First-principles data

* monoclinic Mn<sub>2</sub>AsPO<sub>8</sub> in Pc: r²SCAN highest spin moment of any atom 3.770 Bohr magnetons
* rhombohedral FeNaK<sub>3</sub>Cl<sub>6</sub> in R-3m: SCAN highest spin moment of any atom 3.607 Bohr magnetons
* orthorhombic Sn<sub>6</sub>Ni<sub>4</sub>Rb in Fddd: GGA-PBE highest spin moment of any atom 0.000 Bohr magnetons
* tetragonal ScFeLa<sub>2</sub>O<sub>6</sub> in P4/mmm: HSE (remark: doubtful) highest spin moment of any atom 2.595 Bohr magnetons
* monoclinic H<sub>4</sub>CoO<sub>2</sub>BrCl in Cm, magnetic ordering: ferromagnetic: HSE highest spin moment of any atom 2.707 Bohr magnetons
* orthorhombic FeNa<sub>3</sub>O<sub>4</sub> in Pmn2<sub>1</sub>, +1.6% equibiaxial strain in (001), other strain components zero: LDA highest spin moment of any atom 1.922 Bohr magnetons, E<sub>strain</sub> 2.355 meV/atom, ⟨σ<sub>∥</sub>⟩ (tension positive) 2.044 GPa
* O3-CrKS<sub>2</sub>, (0001) biaxial strain, ε = -3.6%: AM05 highest spin moment of any atom 2.719 Bohr magnetons; vs experimental value: unstrained CrKS2 (R-3m): ordered moment 3.04 μB (for Cr, by neutron scattering)
* trigonal V<sub>3</sub>Ni<sub>2</sub>Ba<sub>5</sub>O<sub>14</sub> in P-3m1: r²SCAN highest spin moment of any atom 1.600 Bohr magnetons
* NiAgCu2 in P-3m1: WC (remark: doubtful) highest spin moment of any atom 0.234 Bohr magnetons
* orthorhombic Ni<sub>2</sub>Sr<sub>4</sub>O<sub>7</sub> in Cmce: r²SCAN highest spin moment of any atom 0.930 Bohr magnetons
* monoclinic CuVCl<sub>2</sub>F in C2/m, P = 4.5 GPa: revTPSS highest spin moment of any atom 2.456 Bohr magnetons
* orthorhombic ordered BaCo<sub>2</sub>P<sub>1.5</sub>As<sub>0.5</sub> in Amm2: GGA-PBE highest spin moment of any atom 0.360 Bohr magnetons
* trigonal Ir<sub>2</sub>Fe<sub>2</sub>Zn<sub>2</sub>O<sub>9</sub> in P-3c1: PBE+U highest spin moment of any atom 4.220 Bohr magnetons
* trigonal CrLaTeO<sub>6</sub> in P-31c, under uniaxial strain of +0.75% in the [11-20] direction: r²SCAN highest spin moment of any atom 2.829 Bohr magnetons, E<sub>strain</sub> 0.356 meV/atom, applied uniaxial stress (σ > 0 for tension) 1.251 GPa
* trigonal VHf<sub>3</sub>S<sub>8</sub> in P-3m1, (0001) biaxial strain, ε = +2%: LDA highest spin moment of any atom 1.213 Bohr magnetons
* triclinic Nb<sub>2</sub>NiO<sub>6</sub> in P-1: r²SCAN highest spin moment of any atom 1.615 Bohr magnetons
* trigonal FePbLiF<sub>6</sub> in P-31c: PBE+U highest spin moment of any atom 4.420 Bohr magnetons
* monoclinic V<sub>3</sub>MnHgO<sub>10</sub> in C2/m: PBE+U highest spin moment of any atom 3.030 Bohr magnetons
* weberite-type GaNiNa<sub>2</sub>F<sub>7</sub>: PBE+U highest spin moment of any atom 1.840 Bohr magnetons
* cubic Cr<sub>2</sub>CuO<sub>4</sub>: LDA highest spin moment of any atom 2.503 Bohr magnetons; vs experimental value: Cr2CuO4 (Fddd): ordered moment 2.61 μB (for Cr, 2 K, neutron powder diffraction)
* orthorhombic FeLiNO<sub>4</sub> in P2<sub>1</sub>2<sub>1</sub>2<sub>1</sub>: PBE+U highest spin moment of any atom 3.730 Bohr magnetons
* NbVO5 in Pnma: r²SCAN highest spin moment of any atom 0.000 Bohr magnetons
* GdH3O3 in P63/m, -0.5% biaxial strain in the (0001) plane: GGA-PBE highest spin moment of any atom 6.792 Bohr magnetons, E<sub>strain</sub> 0.281 meV/atom, ⟨σ<sub>∥</sub>⟩ (tension positive) -0.518 GPa
* orthorhombic Cr<sub>4</sub>La<sub>2</sub>Sr<sub>2</sub>O<sub>11</sub> in Cmmm: r²SCAN highest spin moment of any atom 2.770 Bohr magnetons
* monoclinic CrBr<sub>2</sub> in C2/m, P = 6 GPa: LDA (VWN) (remark: not the ground state) highest spin moment of any atom 3.511 Bohr magnetons
* rhombohedral NiMo<sub>6</sub>S<sub>8</sub> in R-3: GGA-PBEsol highest spin moment of any atom 0.382 Bohr magnetons
* cubic perovskite MnKF<sub>3</sub> in Pm-3m: PBEsol0 (remark: not the ground state) highest spin moment of any atom 4.651 Bohr magnetons; vs experimental value: ordered moment 5.1 μB (perovskite, for Mn, neutron diffraction)
* rhombohedral NdLaH<sub>6</sub> in R-3m: GGA-PBE highest spin moment of any atom 2.935 Bohr magnetons
* trigonal Fe<sub>2</sub>V<sub>3</sub>Sr<sub>5</sub>O<sub>15</sub> in P-3m1: r²SCAN highest spin moment of any atom 3.960 Bohr magnetons
* Sr2TiMnO6 in P4/mmm, at 12 GPa: GGA-PBE (remark: not the ground state) highest spin moment of any atom 2.417 Bohr magnetons
* filled skutterudite Fe<sub>4</sub>LaSb<sub>12</sub>: optB86b-vdW highest spin moment of any atom 0.340 Bohr magnetons
* trigonal Mn<sub>4</sub>MgO<sub>5</sub> in P3m1: r²SCAN highest spin moment of any atom 4.480 Bohr magnetons